According to r²SCAN, Sc3Ga5BAl3N12 [P31m] ((10-10)-plane biaxial strain: -3%, cell clamped out of plane) has a mean nearest-neighbour distance of 1.836 Å, a smallest first-neighbour distance of gallium of 1.870 Å and a first-shell Ga bond distance (max.) of 2.023 Å.
According to PET-OMAD-S (machine-learned potential), Cu6SnSb [Pmm2] (under uniaxial strain of -1.5% in the [001] direction) has a strain energy Es of 0.783 meV/atom and a uniaxial stress (tension positive) of -1.128 GPa.
According to GGA-PBEsol, Ti2Ag [I4/mmm] has a volume of 16.5 Å3/atom.
According to GFN1-xTB (tight binding), InGa3As4 [Amm2] has a lowest Γ-point phonon frequency excluding acoustic modes (imaginary reported as negative) of 19.71 cm-1.
At the GGA-PBEsol level, calcium nitride bromide [R-3m] ((0001)-plane biaxial strain: +1.5%) shows a (0001) out-of-plane strain of -0.784 %.
At the HSE06@PBE level, BaNCTeCl [P21/m] ((100)-plane biaxial strain: -2.4%) shows a calculated bandgap of 3.32 eV.
At the GGA-PBEsol level, ordered Sc0.5In0.5N [P4/mmm] (under uniaxial strain of +1.5% in the [001] direction) shows a hole conductivity effective mass (directional harmonic mean) of 0.500 mₑ, a strain energy Es of 1.796 meV/atom and a uniaxial stress (tension positive) of 3.326 GPa.
According to HSE06+D3(BJ), InCu7O4 [P2/m] (at 8 GPa) has a calculated bandgap of 0.00 eV.
According to GGA-PBE, cubic potassium silicofluoride [Fm-3m] (remark: without LO-TO splitting) has a top zone-centre optical mode of 698 cm-1. Experiment gives it a highest zone-centre phonon of 740 cm⁻¹ (powder, infrared absorption in Nujol mull).
At the GGA-PBEsol level, GdScO3 [P3m1] shows a volume of 12.4 Å3/atom. In the lab, GdScO3 (Pnma) shows a volume of 12.47 Å³/atom (diffraction).
According to MACE-MPA-0+D3(BJ) (machine-learned potential), ordered W0.5Mo0.5S2 [R3m] has a volume of 17.6 Å3/atom.
At the r²SCAN level, LiBr [P63/mmc] shows a vt (polycrystal) of 2.201 km s⁻¹ and a Debye temperature from elastic constants of 265.0 K. As measured, LiBr (NaCl type, Fm-3m) has a Debye temperature of 267 K (diffraction, from X-ray Debye-Waller factors). As measured, LiBr (rock salt, Fm-3m) has a transverse speed of sound of 2.059 km/s (300 K, Hill average of single-crystal elastic constants, ultrasonic pulse).
At the RPBE level, disodium oxide [Pn-3m] (at the lattice parameters of Ag2O) shows a calculated Eg (direct) of 0.830 eV.
According to PET-OMAD-S (machine-learned potential), Ge2Bi2STe4 [Cm] (remark: without LO-TO splitting) has a top zone-centre optical mode of 262 cm-1.
According to GGA-PBEsol, rock-salt CdTe [Fm-3m] has an elastic constant C44 of 15.62 GPa, a Hill-averaged Poisson ratio of 0.330, an isotropic aggregate VP of 3.415 km s⁻¹, a vt (polycrystal) of 1.719 km s⁻¹ and a Debye temperature from elastic constants of 191.2 K. As measured, CdTe (F-43m) has a Debye temperature of 161 K (calorimetric, low-temperature heat capacity). As measured, CdTe (zincblende, F-43m) has a Poisson's ratio of 0.41, a longitudinal speed of sound of 3.35 km/s and a transverse speed of sound of 1.7 km/s (300 K).
According to GFN1-xTB (tight binding), C5Si7 [P3m1] has a volume of 12.9 Å3/atom.
According to GGA-PBEsol, GeSi3C3Sn [C2] ((001)-plane biaxial strain: +4.5%, cell clamped out of plane) has a mean nearest-neighbour distance of 2.038 Å, a smallest first-neighbour distance of tin of 2.233 Å and a first-shell Sn bond distance (max.) of 2.550 Å.
At the PBE+U level, Rb2TlCrF6 [Fm-3m] shows a maximum local spin moment of 2.920 μ_B.
According to MACE-MPA-0 (machine-learned potential), ordered TiGa0.25Al0.75 [Pmmm] has a volume of 16.0 Å3/atom.
According to GGA-PBE, NaAgB2Te4 [I422] has a volume of 24.6 Å3/atom.
At the RPBE+U level, CaTiO3 [P4mm] (remark: doubtful: it relaxed to a cell whose proportions differ from the given one's by over 8%) shows a volume of 13.7 Å3/atom. As measured, CaTiO3 (Pnma) has a volume of 11.18 Å³/atom (diffraction).
At the GGA-PBE level, OI-hafnium dioxide (remark: doubtful: it includes the strain energy of another functional's geometry) shows a ΔHf of -3.61 eV per atom. In the lab, HfO2 (phase not stated) shows a formation enthalpy of -1110 kJ/mol.
At the GGA-PBEsol level, AuInCr4Te8 [F-43m] shows an electronic density of states near the Fermi level (within about 0.4 eV) of 0.267 states/eV per atom, a spin polarization around the Fermi energy of 42.21 % and a maximum local spin moment of 2.899 μ_B.
According to SevenNet-l3i5+D3(BJ) (machine-learned potential), Zn3InGaO6 [R3m] has a volume of 12.4 Å3/atom.
At the LDA level, MgZnGe2O4 [Pm] shows an average electron effective mass of 0.92 mₑ.
At the GGA-PBEsol level, WCoPtNi [Pmmm] shows a mass density of 16.29 g/cm3, a mean nearest-neighbour distance of 2.562 Å, an a-axis lattice constant of 3.526 Å, a lattice parameter b of 3.717 Å, a cell length c of 3.862 Å and an average W-site bond length (12 nearest neighbors) of 2.619 Å.
According to GGA-PBEsol, Hg2Zn3S4Se [Imm2] has a first-shell S bond distance (max.) of 2.538 Å.
At the MACE-MPA-0 (machine-learned potential) level, NbMo3Se8 [Imm2] (remark: doubtful: it includes the strain energy of another functional's geometry) shows a ΔHf of -0.68 eV per atom.
At the GGA-PBE level, corundum-type vanadium trioxide [R-3c] (under uniaxial strain of -2% in the [1-100] direction) shows a volume of 9.8 Å3/atom. Measurements on unstrained V2O3 (R-3c) find a volume of 9.88 Å³/atom (diffraction).
At the HSE06 level, a 2D form of PtAsF (remark: doubtful) shows a CBM depth below vacuum of 4.07 eV.
At the PBE0@PBE level, beta-trisilicon tetranitride (under uniaxial strain of +2% in the [11-20] direction) shows a calculated bandgap of 6.50 eV. When unstrained Si3N4 (Fd-3m) is measured, the band gap is 4.85 eV (powder, soft X-ray emission and absorption).
At the PET-OMAD-S (machine-learned potential) level, InYAl2N4 [P-42m] ((110)-plane biaxial strain: +0.5%) shows a strain energy Es of 0.576 meV/atom and a mean in-plane stress σ∥ (positive = tensile) of 1.381 GPa.